According to r²SCAN+rVV10, Al2GeS4 (P-3m1) has a modulus of elasticity in shear of 23 GPa and an elastic modulus of 59 GPa. According to r²SCAN+rVV10, TeO2 (Ia-3) has a theoretical minimum vertical gap between the valence and conduction bands of 1.86 eV. Experimentally, TeO2 (alpha-TeO2 (paratellurite), P41212) has a smallest direct gap of 3.79 eV (powder, diffuse reflectance spectroscopy).